Computed values

Pb3SSeTe (P3m1) / r2SCAN (remark: doubtful) / harmonic average of the effective mass of holes over crystal directions 0.140 m_e
calcite-type InBO3, +1% uniaxial strain along [1-100] / PBEsol (remark: doubtful) / harmonic average of the effective mass of holes over crystal directions 1.488 m_e
high-temperature BaSiO3, -3.6% biaxial strain in the (100) plane, other dimensions held / r2SCAN / harmonic average of the effective mass of holes over crystal directions 6.862 m_e / energy relative to the unstrained structure 20.72 meV atom⁻¹ / direction-averaged in-plane stress σ_ip (positive for tension) -5.819 GPa
Bi2TeO6 (Aea2), +1.5% biaxial strain in the (001) plane / r2SCAN / harmonic average of the effective mass of holes over crystal directions 2.999 m_e / energy relative to the unstrained structure 3.775 meV atom⁻¹ / direction-averaged in-plane stress σ_ip (positive for tension) 3.327 GPa
Pd2Ca2TeSeO12 (C2) / PBEsol (remark: doubtful) / harmonic average of the effective mass of holes over crystal directions 6.088 m_e
Ge2H4O2SSe (Pc) / PBEsol / harmonic average of the effective mass of holes over crystal directions 1.231 m_e
cubic SrSnO3 (Pm-3m), +1.5% biaxial strain in the (111) plane / AM05 / harmonic average of the effective mass of holes over crystal directions 1.002 m_e / energy relative to the unstrained structure 5.043 meV atom⁻¹ / direction-averaged in-plane stress σ_ip (positive for tension) 4.178 GPa
SiC (P3m1), +0.75% shear strain between [11-20] and [0001] / PBEsol / harmonic average of the effective mass of holes over crystal directions 0.639 m_e / optical transition energy (median) 7.180 eV / energy relative to the unstrained structure 0.287 meV atom⁻¹ / τ 1.188 GPa [observed: unstrained SiC (6H, P63mc): hole mass 1 m_e (single overall value)]
YCu2BiO2Se2 (Cm) / r2SCAN / harmonic average of the effective mass of holes over crystal directions 0.744 m_e / energy difference ΔE with respect to the P4mm ordered configuration 4.374 meV atom⁻¹
Xe (P63/mmc), at 6 GPa / PBEsol+D3(BJ) / harmonic average of the effective mass of holes over crystal directions 0.717 m_e
C20H16Br2 (P-1), at 4.5 GPa / r2SCAN+D3(BJ)+SOC (remark: doubtful) / harmonic average of the effective mass of holes over crystal directions 2.014 m_e
LiNCO (R3m) / LDA (remark: doubtful) / harmonic average of the effective mass of holes over crystal directions 1.884 m_e
NbAlPb2O6 (Fm-3m) / BEEF-vdW / harmonic average of the effective mass of holes over crystal directions 0.480 m_e / G_VRH 86.89 GPa / Hill-averaged Young's modulus 222.1 GPa / elastic constant C11 250.5 GPa / elastic constant C12 124.8 GPa
Zn3HgS4 (P3m1), +1% biaxial strain in the (0001) plane / PBEsol / harmonic average of the effective mass of holes over crystal directions 0.383 m_e / energy relative to the unstrained structure 1.606 meV atom⁻¹ / direction-averaged in-plane stress σ_ip (positive for tension) 1.238 GPa
Ga2B2P3Sb (R3m) / r2SCAN / harmonic average of the effective mass of holes over crystal directions 0.235 m_e
SnZrLi8O8 (Amm2) / HSE06 (remark: doubtful) / harmonic average of the effective mass of holes over crystal directions 4.753 m_e
BiBa2Cl (R-3m) / PBEsol / harmonic average of the effective mass of holes over crystal directions 0.426 m_e / G_VRH 12.22 GPa / Hill-averaged Young's modulus 30.79 GPa / elastic constant C11 45.49 GPa / elastic constant C12 17.73 GPa
C2ClNO (P-1) / rev-vdW-DF2 (remark: doubtful) / harmonic average of the effective mass of holes over crystal directions 4.228 m_e
AuAgLa2O4 (P-1), +1% uniaxial strain along [010] / r2SCAN-L (remark: doubtful) / harmonic average of the effective mass of holes over crystal directions 0.898 m_e
C4H5BrClN3 (P-1), at 1.5 GPa / PBEsol+D3(BJ) (remark: doubtful) / harmonic average of the effective mass of holes over crystal directions 1.418 m_e
C4H4N2O3 (P-1), at 1.5 GPa / r2SCAN+D3(BJ) / harmonic average of the effective mass of holes over crystal directions 3.301 m_e
AlAuSiO4 (I-4) / LDA / harmonic average of the effective mass of holes over crystal directions 3.453 m_e / elastic constant C11 15.40 GPa / elastic constant C12 181.5 GPa / elastic constant C13 91.61 GPa / elastic constant C33 139.6 GPa
Zn5Mg3S6Te2 (P3m1) / r2SCAN+rVV10+SOC / harmonic average of the effective mass of holes over crystal directions 0.297 m_e
monoclinic ZrO2 (P21/c), +3% shear strain between [010] and [100] / HSE06 (remark: doubtful) / harmonic average of the effective mass of holes over crystal directions 2.473 m_e
Ga2Y2Sc3N7 (R3m), -1.2% biaxial strain in the (0001) plane / PBEsol / harmonic average of the effective mass of holes over crystal directions 0.616 m_e / energy relative to the unstrained structure 4.886 meV atom⁻¹ / direction-averaged in-plane stress σ_ip (positive for tension) -5.566 GPa
beta-SnSe (Cmcm), +2% uniaxial strain along [001] / rev-vdW-DF2 (remark: doubtful: the gap is so narrow that the bands may be inverted) / harmonic average of the effective mass of holes over crystal directions 0.080 m_e [observed: unstrained SnSe (Pnma): hole mass 0.35 m_e (photoemission)]
C8O4Te2 (Pnnm) / r2SCAN+D4 / harmonic average of the effective mass of holes over crystal directions 0.654 m_e
SrTeWO6 (P3) / PBEsol (remark: doubtful: two programs disagree under PBEsol) / harmonic average of the effective mass of holes over crystal directions 2.860 m_e
BiSn2LaO6 (R-3), +1.5% uniaxial strain along [11-20], other dimensions held / optB88-vdW / harmonic average of the effective mass of holes over crystal directions 1.349 m_e
Al3InSbAs3 (P3m1) / PBEsol / harmonic average of the effective mass of holes over crystal directions 0.192 m_e
C2H4N2S2 (P21/c) / r2SCAN+D3(BJ) (remark: doubtful) / harmonic average of the effective mass of holes over crystal directions 2.779 m_e
SeOH2 (Pca21), at 3 GPa / r2SCAN+D3(BJ) / harmonic average of the effective mass of holes over crystal directions 1.483 m_e